First-principles data

C5H5NO3 (space group Pnma, #62), at 2 GPa | SevenNet-0+D3(BJ) (machine-learned potential) (remark: without LO-TO splitting) | highest Γ-point phonon frequency: 3296 cm⁻¹
beta-Al2TiO5 (space group Cmcm) | r2SCAN | isotropic aggregate V_S: 5.308 km s⁻¹ | Θ_D (elastic): 813.2 K
Mn-Ga compound MnGa4 (space group Im-3m, #229) | LDA (VWN) (remark: not the ground state) | DOS within ~0.2 eV of E_F: 0.512 states/eV per atom | spin polarization near E_F: 35.59 % | maximum local spin moment: 0.467 Bohr magnetons [expt.: ordered moment 0.8 μB (for Mn, at 1.5 K, by neutron powder diffraction, on a polycrystal)]
Ta3Nb2C5 (space group Immm) | r²SCAN+SOC | DOS within ~0.2 eV of E_F: 0.320 states/eV per atom
lanthanum zinc aluminum germanide (LaZnAl2Ge) (space group I4mm, #107) | r²SCAN+D3(BJ) (remark: doubtful: it includes the strain energy of another functional's geometry) | formation energy: -0.5 eV per atom
Hf2Zr2Se7Te (space group Pm), +1.5% uniaxial strain along [100] | BEEF-vdW | mean atomic volume: 29 Å³/atom
Ru3IrCo3 (space group R3m) | r2SCAN (remark: doubtful) | formation energy: 0.2 eV per atom
TiCoPtAl (space group I-4m2) | HSE06 (remark: without LO-TO splitting) | highest Γ-point phonon frequency: 363 cm⁻¹
barium tin telluride (Ba2SnTe3) (space group C2/c, #15), +0.75% biaxial strain in the (001) plane | PBEsol | computed band gap: 1.5 eV
Mn-Fe-Sn compound MnFeSn (space group Pnma, #62), -2.4% biaxial strain in the (001) plane | PBEsol | lattice constant a: 5.155 Å | length of lattice vector b: 4.061 Å | unit-cell parameter c: 8.055 Å | mass density: 9.040 g cm⁻³ | mean nearest-neighbour distance: 2.572 Å | shortest center-to-vertex distance in the Mn coordination polyhedron: 2.637 Å
potassium lanthanum indium chloride (KLaIn2Cl6) (space group R3, #146) | PBEsol | C13: 10.68 GPa | C33: 11.04 GPa | C44: 4.80 GPa | ν (Hill average): 0.384 | polycrystalline longitudinal sound velocity: 2.420 km s⁻¹ | isotropic aggregate V_S: 1.051 km s⁻¹
Hf-Ni-Ga compound HfNiGa (space group P-62m, #189), +3% biaxial strain in the (0001) plane | HSE06 | DOS within ~0.2 eV of E_F: 0.269 states/eV per atom